L12 Fe3Ge by r²SCAN => modulus of elasticity in shear 74 GPa, E 193 GPa
ZrSiS (zirconium silicon sulfide) (P4/nmm) by r2SCAN, at 300 K with vibrations => equilibrium volume at 300 K (r2SCAN + phonons) 17.27 Å³/atom [expt.: volume = 16.95 Å³/atom (diffraction)]
Ta2S (P4/nmm) by optB86b-vdW => total magnetic moment per atom 0.00 Bohr magnetons per atom
Bi2SnSe4 (R-3m) by HSE => theoretical lowest direct bandgap 0.57 eV
Sr8Rh3RuO16 (I-4) by r²SCAN => density ρ 5.91 g/cm³, formation energy ΔE_cp relative to the most competing phases -12 meV/atom, energy of cohesion 5.20 eV atom⁻¹, total DOS at the Fermi energy 0.25 per eV per atom
ScGa3N4 (Cm) by QSGW with the vertex => quasiparticle band gap from QSGW including vertex corrections 3.91 eV, minimum vertical gap E_g,dir at the vertex-corrected QSGW level 4.01 eV
Na2CaSi4 (R-3m) by r²SCAN => bulk modulus B_0 30 GPa
Li2CuO2 (dilithium cuprate) (Immm), (010)-oriented surface by r²SCAN => E_surf 0.72 J/m²
Ga2VO4 (Imma) by r2SCAN+U+rVV10 => heat of formation -2.18 eV atom⁻¹
Lu8Y7TiO18(O2)7 (P1) by r²SCAN => heat of formation -3.17 eV atom⁻¹
PrTa2N4 (Cmcm) by r²SCAN (remark: 4f moments left out) => total magnetic moment per atom 0.00 Bohr magnetons per atom
HoCoSi(101) surface (Pnma), without spin polarization by r²SCAN => E_surf 1.24 J/m²